Bi2MnS4 (space group I41/amd) was studied in PBEsol+SOC, where its maximum spin magnetic moment on a single atom equals 3.970 μB and its maximum on-site orbital magnetic moment (absolute value) equals 0.011 μB.
In the lab, UPS (P4/nmm) shows an ordered moment of 1.6 μB (ZrSiS type, for U). Within HSEsol, UPS (space group P4/nmm) is found to have a maximum spin magnetic moment on a single atom of 1.823 μB.
Within r²SCAN, the (100) FeSrBa2O6 surface (space group I4/m) (d_slab = 11.8 Å) is found to have a maximum spin magnetic moment on a single atom of 2.502 μB.
Bi substituting for S (site 2 of 4) in SrB2S4 (space group Cc) (1 in 24) was studied in HSE (remark: doubtful: the result may have an error that comes from the set-up or the analysis), where its maximum spin magnetic moment on a single atom equals 0.195 μB.
the (010) OsK2Cs2O4 surface (space group C2/m) (d_slab = 12.8 Å) was studied in HSE, where its maximum spin magnetic moment on a single atom equals 0.977 μB.
FeLiRb2F6 (space group Fm-3m) was studied in GGA-PBEsol, where its maximum spin magnetic moment on a single atom equals 4.132 μB.
NiCa2Te4O10Cl2 (space group P-1) was studied in r²SCAN+rVV10, where its maximum spin magnetic moment on a single atom equals 1.639 μB.
Within GGA-PBEsol, the (010) NpLi2Na2O5 surface (space group Cm) (d_slab = 9.0 Å) is found to have a maximum spin magnetic moment on a single atom of 0.920 μB.
Within PBEsol+SOC, Ce3AlC (space group Pm-3m) is found to have a maximum spin magnetic moment on a single atom of 0.283 μB and a maximum on-site orbital magnetic moment (absolute value) of 0.139 μB.
the (110) VRb2F2Cl4 surface (space group C2/m) (d_slab = 11.2 Å) was studied in GGA-PBEsol, where its maximum spin magnetic moment on a single atom equals 0.763 μB.
RaCuB2O5 (space group C2) was studied in GGA-PBEsol, where its maximum spin magnetic moment on a single atom equals 0.595 μB.
Within r²SCAN+D3(BJ)-ATM, the (001) ZrCuF6 surface (space group C2/m) (d_slab = 12.4 Å) is found to have a maximum spin magnetic moment on a single atom of 0.833 μB.
Ge_{As} in Ta2BaAs2O11 (space group R-3m) (x_Ge = 12.5%) was studied in HSE (remark: doubtful: the cell's symmetry or starting geometry may have kept it from a lower structure), where its maximum spin magnetic moment on a single atom equals 0.655 μB.
Within HISS, CoPt5 (space group Amm2) is found to have a maximum spin magnetic moment on a single atom of 2.539 μB.
V_{F}^0 (site 1 of 3) in InMgF5 (space group C2/c) (calculated in a cell of 28 atoms) was studied in PBEsol+D3 (remark: doubtful: differences from other cells or methods may come from unequal k-meshes, smearings or other settings), where its maximum spin magnetic moment on a single atom equals 0.469 μB.
Within r²SCAN, a (001)-cut slab of FeF2 (thickness: approx. 10 Å) (remark: not the ground state) is found to have a maximum spin magnetic moment on a single atom of 3.711 μB.
Within mBEEF, Hf substituting for K in KNbO3 (space group Pm) (1 in 6) is found to have a maximum spin magnetic moment on a single atom of 0.161 μB.
Within optB88-vdW, V_{Nb}^0 in BiGaCo2Nb2 (space group I-42d) (calculated in a cell of 24 atoms) is found to have a maximum spin magnetic moment on a single atom of 0.303 μB.
When Ru2CaSr3O9 (P21/c) is measured, the ordered moment is 1.77 μB (for Ru, 1.5 K, neutron powder diffraction). Ru2CaSr3O9 (space group P21/c) was studied in PBEsol+SOC (remark: not the ground state; doubtful: the moment doesn't fit the electron count, so bands are partly filled on this k-mesh), where its maximum spin magnetic moment on a single atom equals 1.778 μB and its maximum on-site orbital magnetic moment (absolute value) equals 0.035 μB.
the (110) In4IrSc5 surface (space group P4/mmm) (d_slab = 8.9 Å) was studied in HSE (remark: doubtful: a missing or small moment may come from starting with too little spin, or none), where its maximum spin magnetic moment on a single atom equals 0.200 μB.
Within r²SCAN+rVV10, CrAgP2S6 (space group P2/c) (remark: not the ground state) is found to have a maximum spin magnetic moment on a single atom of 2.885 μB.
Within r²SCAN+D3(BJ)-ATM, CuSrO6I (space group P312) is found to have a maximum spin magnetic moment on a single atom of 1.020 μB.
Re_{Ta} in beta-TaLi3O4 (space group C2/c) (1 of 4 replaced) was studied in r²SCAN+D3(BJ)-ATM (remark: doubtful: differences from other cells or methods may come from unequal k-meshes, smearings or other settings), where its maximum spin magnetic moment on a single atom equals 1.000 μB.
Cu_{i}^0 in WOI3 (space group P42/mnm) (calculated in a cell of 40 atoms) was studied in HSE, where its maximum spin magnetic moment on a single atom equals 0.681 μB.
the (010) EuCl2 surface (space group Pnma) (d_slab = 8.8 Å) was studied in GGA-PBEsol, where its maximum spin magnetic moment on a single atom equals 6.872 μB.
The (110) surface of M-type GdTaO4 (space group C2/c) (4.8 Å film) was studied in N12, where its maximum spin magnetic moment on a single atom equals 6.720 μB.
Within r²SCAN, Rh substituting for Ni in ilmenite NiTiO3 (space group R-3) (1 in 8) (remark: not the ground state) is found to have a maximum spin magnetic moment on a single atom of 1.657 μB.
N_{O} (site 3 of 4) in Ti2ScYO7 (space group C2) (x_N = 14.3%) was studied in r²SCAN (remark: doubtful), where its maximum spin magnetic moment on a single atom equals 0.566 μB.
Si_{As} in KDP-type H6AsNO4 (1 of 4 replaced) was studied in r²SCAN+D3(BJ) (remark: doubtful: the cell's symmetry or starting geometry may have kept it from a lower structure), where its maximum spin magnetic moment on a single atom equals 0.177 μB.
Within r²SCAN, β-NiB4O7 is found to have a maximum spin magnetic moment on a single atom of 1.704 μB.
Er2Ba3O5Cl2 (space group I4/mmm) was studied in LDA+U, where its maximum spin magnetic moment on a single atom equals 2.939 μB.
As measured, V2O3 (phase not stated) has an ordered moment of 1.2 μB (for V, antiferromagnetic phase). V2O3 (space group R-3) was studied in TM (remark: doubtful), where its maximum spin magnetic moment on a single atom equals 1.663 μB.